Calculated properties

Mn2Al3Si3O11(OH)3 (space group P21/m) / r2SCAN0 (remark: in its own antiferromagnetic order) / net magnetic moment μ: 0.0 Bohr magnetons per atom
Mn3Al2Si3O12 (space group Ia-3d) / PBE0 (remark: in its own antiferromagnetic order) / net magnetic moment μ: 0.0 Bohr magnetons per atom
IrEuGe3 (space group I4mm, No. 107) / B3LYP / net magnetic moment μ: 1.4 Bohr magnetons per atom [lab value: saturation moment per atom 1.4 μB (single crystal, in a saturating field, high-field magnetization)]
CrBr3 (space group R-3, No. 148) / rev-vdW-DF2 / net magnetic moment μ: 0.8 Bohr magnetons per atom [lab value: saturation moment per atom 0.75 μB (extrapolated to 0 K)]
Heusler AlTiCo2 / PBE+D3 / net magnetic moment μ: 0.2 Bohr magnetons per atom [lab value: saturation moment per atom 0.177 μB (at 4.2 or 5 K)]
Fe2Se3O9 (space group P6_3/m, No. 176) / PBE+U (remark: in its own antiferromagnetic order) / net magnetic moment μ: 0.0 Bohr magnetons per atom
bcc Fe (space group Im-3m) / HSE06 / net magnetic moment μ: 2.9 Bohr magnetons per atom [lab value: saturation moment per atom 2.2 μB (bcc)]
Fe2B2O5 (space group P-1, No. 2) / AM05 (remark: in its own antiferromagnetic order) / net magnetic moment μ: 0.0 Bohr magnetons per atom
GdFe3B4O12 (space group R32, No. 155) / HSEsol (remark: in its own antiferromagnetic order) / net magnetic moment μ: 0.0 Bohr magnetons per atom
AlB2-type UB2 / r2SCAN-L / net magnetic moment μ: 0.0 Bohr magnetons per atom
hexagonal Mn3Ge (space group P63/mmc) / revPBE (remark: in its own antiferromagnetic order) / net magnetic moment μ: 0.0 Bohr magnetons per atom [lab value: Mn3Ge (D0_22, I4/mmm): saturation moment per atom 0.23 μB (298 K, composition Mn3.4Ge)]
alpha-MnS (space group Fm-3m) / vdW-DF2 (remark: in its own antiferromagnetic order) / net magnetic moment μ: 0.0 Bohr magnetons per atom
Ni3S2 (space group R32, No. 155) / HSE06+D3 (remark: D3 may have made this false) / net magnetic moment μ: 0.0 Bohr magnetons per atom
rock-salt CrN (space group Fm-3m, No. 225) / revPBE (remark: in its own antiferromagnetic order) / net magnetic moment μ: 0.0 Bohr magnetons per atom
GaHfNi2 (space group Fm-3m, No. 225) / BLYP / net magnetic moment μ: 0.0 Bohr magnetons per atom
La4Cu6MnS10 (space group P-1) / BLYP (remark: in its own antiferromagnetic order) / net magnetic moment μ: 0.0 Bohr magnetons per atom
Fe2SrAs2 (space group I4/mmm, No. 139) / AM05 / net magnetic moment μ: 0.0 Bohr magnetons per atom
pyrite-type MnSe2 / r2SCAN+D4 (remark: in its own antiferromagnetic order) / net magnetic moment μ: 0.0 Bohr magnetons per atom [lab value: MnSe2 (P-3m1): saturation moment per atom 1.3 μB (monolayer, film, approximate, MBE-grown on GaSe-seeded GaAs)]